crystal & symmetry & system & method & remark & result & experiment \\
\hline
PbLa2Cu2O6 & I4/mmm & - & PBEsol & - & cell volume per atom 13.3 Å³ per atom & - \\
rock-salt potassium fluoride & - & +1.6% biaxial strain in the (001) plane & LDA & - & cell volume per atom 17.6 Å³ per atom & unstrained KF (Fm-3m): volume 19.11 Å³/atom (diffraction) \\
TiV & P-6m2 & - & PET-MAD-S 1.6 (machine-learned potential) & - & enthalpy of formation 0.19 eV per atom & - \\
K2CdZnBi2 & P-6m2, no. 187 & - & WC & without LO-TO splitting & highest-frequency Γ mode without LO–TO splitting 167 cm^-1 & - \\
MgZnO2 & Cm & Cm order with 44% unlike pairs & PBE & - & cell volume per atom 12.3 Å³ per atom & - \\
Au2CoSiO4 & Pc, no. 7 & - & PBE+U & - & enthalpy of formation -1.47 eV per atom & - \\
Al2AsSb & R3m & +1.5% biaxial strain in the (0001) plane, other dimensions held & PBE+D3 & - & lowest zone-center optical phonon frequency (negative if imaginary) 62.41 cm^-1 & - \\
ordered Sn0.5Ge0.5 & Pmma, no. 51 & +2.25% shear strain between [100] and [010] & PBE+D3(BJ) & - & strain-induced change in total energy 0.961 meV atom⁻¹; τ_shear 0.454 GPa & - \\
CuGaO2 (copper gallium oxide) & P4mm, no. 99 & - & LDA & - & enthalpy of formation -1.05 eV per atom & - \\
Na2MnCl4 & Pbam, no. 55 & +3% uniaxial strain along [001] & PBE & - & cell volume per atom 23.5 Å³ per atom & unstrained Na2MnCl4 (Pbam): volume 22.66 Å³/atom (diffraction) \\
CaTi2O5 & Pmmn, no. 59 & at 5 GPa & PBE & doubtful & average electron effective mass 1.14 mₑ & - \\
SbNb2AsO10 & Pm, no. 6 & - & PBE & - & enthalpy of formation -1.82 eV per atom & - \\
NaLaBiI & P4/mmm & - & PBE & - & a-axis length 4.652 Å; c-axis length 6.693 Å; D_calc 5.706 g/cc; ⟨d_NN⟩ 3.290 Å & - \\
Bi2Se3 (bismuth selenide) & Pnma, no. 62 & at 3 GPa & r²SCAN+rVV10 & doubtful & hole eff. mass (directional harmonic avg.) 0.535 mₑ & Bi2Se3 (R-3m) at ambient pressure: hole mass 0.125 m_e \\
AgAlOSe & Pmm2, no. 25 & - & r²SCAN+D4 & - & density of states N(E) averaged over approximately E_F ± 0.2 eV 0.124 states/eV per atom & - \\
ordered CdS0.8Te0.2 & R3m, no. 160 & - & PBE+D3(BJ) & doubtful: it includes the strain energy of another functional's geometry & enthalpy of formation -0.58 eV per atom & - \\
TaVO5 & Cmcm, no. 63 & on the lattice of TaNbO5 & PBE & - & computed smallest valence-to-conduction band gap at the same k-point 0.178 eV & - \\
VNbS4 & - & free-standing 2D crystal, +2% uniaxial strain along a shortest lattice vector & HSEsol & - & largest single-site spin moment (m_max) 1.489 μB & - \\
LiRhAl2 & Fm-3m, no. 225 & +1% biaxial strain in the (001) plane & PET-OMat-S (machine-learned potential) & - & lowest zone-center optical phonon frequency (negative if imaginary) 194.6 cm^-1 & - \\
zinc-blende magnesium sulfide & - & - & PBE0@PBE & - & computed smallest valence-to-conduction band gap at the same k-point 5.211 eV & - \\
SnSe (tin selenide) & Pm-3m, no. 221 & - & PBE & - & density of states N(E) averaged over approximately E_F ± 0.2 eV 0.488 states/eV per atom; avg. Fermi velocity v_F 6.806 10⁵ m/s; energy relative to the rock-salt phase 256.6 meV atom⁻¹ & - \\
PtNi5Si3 & Amm2, no. 38 & - & PET-OMat-S (machine-learned potential) & doubtful: it relaxed to a cell whose proportions differ from the given one's by over 8%; without LO-TO splitting & highest-frequency Γ mode without LO–TO splitting 426 cm^-1 & - \\
TaTiAl2 & I4/mmm & - & PET-OMat-S (machine-learned potential) & - & enthalpy of formation -0.33 eV per atom & - \\
Sb2STe2 & R3m, no. 160 & - & PBEsol+D3(BJ) & - & second-order elastic constant C33 73.66 GPa; second-order elastic constant C44 51.66 GPa; Poisson's ratio (Voigt–Reuss–Hill average) 0.253 & - \\
SnSSe & P2/m, no. 10 & +3% uniaxial strain along [001] & PBE+D3(BJ) & - & a-axis length 5.847 Å; b-axis lattice constant 3.737 Å; c-axis length 6.686 Å; D_calc 5.222 g/cc; ⟨d_NN⟩ 2.648 Å; distance from selenium to the closest atom in its first coordination shell 2.707 Å & - \\
ZnSnN2 (zinc tin nitride) & R3m, no. 160 & on the lattice of ZnGeN2 & PBE & - & ⟨d_NN⟩ 1.957 Å; ⟨d⟩ from the Sn site to its 4 NNs 2.023 Å & - \\
T2-MgAl2C2 & P-3m1, no. 164 & -1.6% biaxial strain in the (11-20) plane & PBEsol & - & a-axis length 3.340 Å; c-axis length 5.680 Å; D_calc 3.060 g/cc; ⟨d_NN⟩ 2.078 Å; distance from carbon to the closest atom in its first coordination shell 1.989 Å; maximum first-shell bond length around carbon 2.176 Å & unstrained MgAl2C2 (P-3m1): a = 3.377 Å \\
Ca3Hf3Cd2C2 & P-4m2, no. 115 & - & LDA & - & density of states N(E) averaged over approximately E_F ± 0.2 eV 0.876 states/eV per atom & - \\
ordered Sb2Se0.5S0.5 & P-3m1, no. 164 & - & r²SCAN+D3(BJ) & - & cell volume per atom 27.2 Å³ per atom & - \\
FeTi2S2Se2 & C2/m, no. 12 & at 5 GPa & PBEsol & - & density of states N(E) averaged over approximately E_F ± 0.2 eV 0.506 states/eV per atom & - \\
ordered Ga0.625Al0.375N & Cm, no. 8 & Cm order with 50% unlike pairs & LDA & doubtful: it includes the strain energy of another functional's geometry & enthalpy of formation -1.07 eV per atom & - \\
Zr3Hf2O10 & C2/m & - & MACE-MPA-0 (machine-learned potential) & - & cell volume per atom 11.2 Å³ per atom & - \\